Compound	Symmetry	Case	Method	Remark	Result	experiment
KAuS	Cmcm	-1.6% strain applied along the [001] axis	AM05	-	computed minimum direct band gap 2.228 eV	-
GeSSe	-	freestanding sheet	DFT (PBEsol)	doubtful	work function φ 5.55 eV	-
ordered Sn0.5Ge0.5O2	P21/c	-1% equibiaxial strain in (001)	PET-OMat-S (machine-learned potential)	-	mean atomic volume 11.0 Å3/atom	-
Ga6AlP4As3	R3m	-	WC	-	formation enthalpy -0.39 eV per atom	-
ordered Zr0.25Ti0.75Si	Pm	+2.4% equibiaxial strain in (001)	DFT-LDA	-	density of states within about 0.2 eV of the Fermi energy 0.320 states/eV per atom	-
GaBP2	R3m	-	MACE-MPA-0 (machine-learned potential)	without LO-TO splitting	highest-frequency Γ mode without LO–TO splitting 550 cm^-1	-
NbC (niobium carbide)	P63/mmc	pressurized to 10 GPa	r2SCAN meta-GGA	doubtful: it includes the strain energy of another functional's geometry	enthalpy difference with respect to the zincblende (ZB) structure -461.4 meV atom⁻¹	-
wurtzite ZnO	P63mc	+3% biaxial strain in the (0001) plane	WC	-	mean atomic volume 12.2 Å3/atom	unstrained ZnO (P63mc): volume = 11.90 Å³/atom (293 K, diffraction)
ScAlN2	P4/mmm	-	r2SCAN meta-GGA	-	bulk modulus 232 GPa	-
AgScS2	R3m	-	PET-OMat-S (machine-learned potential)	-	formation enthalpy -1.23 eV per atom	-
L12 LaPb3	-	-2% equibiaxial strain in (001)	r2SCAN meta-GGA	-	mean atomic volume 29.9 Å3/atom	unstrained LaPb3 (Pm-3m): volume = 30.16 Å³/atom (diffraction)
K2Ti3VO9	C2/m	-	r2SCAN meta-GGA	-	highest spin moment of any atom 1.000 μB	-
Gd3Hg6Ge5	Pmmn	-	PBE+U	-	highest spin moment of any atom 6.940 μB	-
TaWMoAs3	Amm2	at the lattice parameters of TaWMoP3	revTPSS	-	density of states within about 0.2 eV of the Fermi energy 0.429 states/eV per atom	-
Cd2ZnSe3	P3m1	-	r2SCAN meta-GGA	-	computed minimum direct band gap 1.179 eV	Cd2ZnSe3 (alloy, P63mc): band gap = 1.99 eV (295 K, photoluminescence)
ordered Ga0.25Al0.75N	Cc	-	TPSS	-	hole eff. mass (directional harmonic avg.) 0.585 m_0	-